Simulation summary

Compound & Symmetry & Case & Theory & Remark & Result & measured \\
\hline
HgCdS2 & P3m1 & - & Stillinger-Weber (force field) & - & mean atomic volume 25.0 Å3/atom & - \\
Mg$_2$CdZnTe$_4$ & #8 & - & PBEsol & - & mean atomic volume 32.2 Å3/atom & - \\
Na$_2$SrS$_2$ & #164 & on the lattice of Na2BaS2 & r2SCAN & - & mean nearest-neighbour (NN) spacing 2.892 Å; mean Sr-site bond distance (CN = 6) 3.153 Å & - \\
Sr$_4$PBiO & #107 & - & r²SCAN+D3(BJ)-ATM & - & minimum optical phonon frequency ω$_{min}$ at the Γ point (imaginary modes negative) 59.08 1/cm; average electronic part of the relative permittivity 7.166; isotropically averaged refractive index n(λ → ∞) 2.677 & - \\
La$_2$PdSi$_3$ & #5 & - & HSEsol & - & mean atomic volume 21.2 Å3/atom & - \\
MnNi$_3$S$_4$ & #215 & - & HSE06 & - & electronic density of states near the Fermi level (within about 0.2 eV) 0.319 states/eV per atom & - \\
Be$_4$CdTe$_5$ & #119 & - & PBEsol & - & theoretical E$_g$^dir 1.639 eV & - \\
ordered WGe$_{0.25}$Si$_{1.75}$ & #25 & - & HSE06 & doubtful: it includes the strain energy of another functional's geometry & E$_f$ -0.31 eV per atom & - \\
Na2CdGeTe2Se2 & C2 & - & AM05 & - & hole effective mass m$_h$* harmonically averaged over directions 1.568 m_0 & - \\
Cs$_3$NaW$_2$O$_8$ & #164 & - & PBEsol & - & hole effective mass m$_h$* harmonically averaged over directions 3.728 m_0; Voigt–Reuss–Hill shear modulus 11.71 GPa; polycrystalline Young's modulus (Hill) 30.49 GPa; stiffness matrix element C11 42.61 GPa; stiffness matrix element C12 21.03 GPa; stiffness matrix element C13 8.60 GPa & - \\
BeSiP$_2$ & #33 & - & r2SCAN & - & effective mass of electrons 0.34 m_0 & - \\
Sn$_2$GeSe$_6$ & #148 & - & LDA & - & mean atomic volume 23.6 Å3/atom & - \\
CaAg$_4$P$_2$ & #65 & +1.6% biaxial strain in the (001) plane & PBEsol & - & electronic density of states near the Fermi level (within about 0.2 eV) 0.253 states/eV per atom; strain energy E$_s$ 3.863 meV atom⁻¹; ⟨σ$_∥$⟩ (tension positive) 2.130 GPa & - \\
R-phase bismuth ferrite & - & +1% biaxial strain in the (10-10) plane & r2SCAN & - & maximum site-projected spin moment 3.882 Bohr magnetons; strain energy E$_s$ 0.945 meV atom⁻¹; ⟨σ$_∥$⟩ (tension positive) 1.193 GPa & BiFeO3 (R3c): ordered moment 3.9 μB (for Fe, give or take 0.2, including the spin that spreads onto neighbouring oxygen, at 5 K, by inelastic neutron scattering, on a single crystal) \\
Mg$_4$IrPtSi$_2$ & #187 & - & PBEsol & - & ρ(300 K) 8.4 micro-ohm cm & - \\
CoPt$_2$NiSi$_2$ & #160 & - & PBEsol & - & minimum optical phonon frequency ω$_{min}$ at the Γ point (imaginary modes negative) 106.9 1/cm & - \\
LaGe$_2$NbO$_8$ & #119 & - & v2-sregTM & - & effective mass of electrons 2.62 m_0 & - \\
Mg$_3$TiAg$_4$ & #123 & on the lattice of Mg3ScAg4 & PBEsol+DMFT & - & largest long-lived d-shell local moment in the paramagnetic state 0.781 Bohr magnetons; maximum instantaneous local moment of a d shell 1.901 Bohr magnetons; quasiparticle mass enhancement factor m*/m$_b$ 1.434 & - \\
gallium & #63 & at 3 GPa & PET-OMat-S (machine-learned potential) & - & minimum optical phonon frequency ω$_{min}$ at the Γ point (imaginary modes negative) 59.19 1/cm & - \\
HgMg$_3$S$_2$Se$_2$ & #25 & - & PBEsol & - & minimum optical phonon frequency ω$_{min}$ at the Γ point (imaginary modes negative) 30.72 1/cm; average electronic part of the relative permittivity 5.614; isotropically averaged refractive index n(λ → ∞) 2.369 & - \\
ordered Si$_{0.5}$Sn$_{0.125}$Ge$_{0.375}$ & #1 & - & HSEsol & - & maximum zone-centre phonon frequency ω$_{max}$ of the modelled cell 504.1 1/cm; SiGe–SiSn mixing energy (C2/c endmembers as reference) 16.37 meV atom⁻¹ & - \\
CuIn2PSe2 & I-4m2 & at 4 GPa & PBEsol & - & mean atomic volume 23.2 Å3/atom & - \\
CaGa2Sb2O7 & R32 & - & evGW0@r²SCAN & - & theoretical E$_g$^dir 5.444 eV & - \\
SrZnCl4 & I41/a & - & PET-MAD-S 1.6 (machine-learned potential) & - & mean atomic volume 25.4 Å3/atom & - \\
RuPt$_2$ & #139 & - & LDA & - & electronic density of states near the Fermi level (within about 0.2 eV) 1.155 states/eV per atom; ⟨v$_F$⟩ 3.345 10⁵ m/s & - \\
HfSiO4 & I41/amd & +3% biaxial strain in the (001) plane & PBEsol & without LO-TO splitting & maximum zone-center phonon frequency (no LO-TO splitting) 972 1/cm & unstrained HfSiO4 (I41/amd): highest zone-centre phonon 1022 cm⁻¹ (powder, Raman spectroscopy) \\
AuGaS$_2$ & #166 & on the lattice of AuAlS2 & DD-r²SCANH & - & theoretical band gap 1.49 eV & - \\
Ca$_2$MgS$_3$ & #164 & - & r2SCAN & - & Debye characteristic temperature from elastic data 485.8 K & - \\
TaNb$_5$As$_2$P$_4$ & #44 & -1% biaxial strain in the (001) plane & PBEsol & - & strain energy E$_s$ 3.742 meV atom⁻¹; ⟨σ$_∥$⟩ (tension positive) -3.723 GPa & - \\
LiAgSc$_2$Se$_3$Te & #1 & - & r2SCAN & - & theoretical density 4.136 g/cm³; mean nearest-neighbour (NN) spacing 2.611 Å; a-axis length 6.112 Å; cell parameter along the b axis 6.157 Å; lattice parameter c 7.456 Å; mean Sc-site bond distance (CN = 4) 2.624 Å & - \\
CdHg$_3$STe$_3$ & #160 & - & Stillinger-Weber (force field) & - & bulk modulus B$_0$ 47 GPa & - \\
YFAt$_2$ & #8 & - & HSE06+D3(BJ) & - & theoretical band gap 2.80 eV & - \\